| Compound | Symmetry | Case | expt. | Theory | Result |
|---|---|---|---|---|---|
| cubic SrNa6Br8 | Fm-3m | - | - | r2SCAN | κL along the highest-κ direction at room temperature (r2SCAN, BTE) 0.97 W/(m·K) |
| rhombohedral CuGePS | R3m | (01-12) facet | - | r2SCAN | specific surface energy 0.71 J m⁻² |
| SiTeS | P21/c | temperature: 600, bands: hse06, doping: 19 | - | r²SCAN's bands fitted to HSE06's (with spin-orbit coupling) | signed HSE06+SOC energy gap of the underlying bands (negative = overlap) 2.88 eV |
| hexagonal CoSc6Sb2 | P-62m | - | - | r2SCAN | elastic shear modulus 46 GPa; Young's modulus of elasticity 116 GPa |
| Nowotny–Juza lithium zinc arsenide | - | - | - | r2SCAN | clamped-ion permittivity ε∞ computed with the r2SCAN functional 10.13 |
| tetragonal OsU2C2 | I4/mmm | - | - | r2SCAN | E_form -0.29 eV/atom |
| LaWN3 | R3m | - | LaWN3 (R3c): smallest direct gap 2.2 eV (powder) | HSE06 | calculated minimum direct energy gap 2.59 eV |
| monoclinic BiO2 (bismuth dioxide) | C2/c | - | - | a fit to the RPA's screening (on r²SCAN's bands) | inverse range of the dielectric screening 1.34 Å⁻¹ |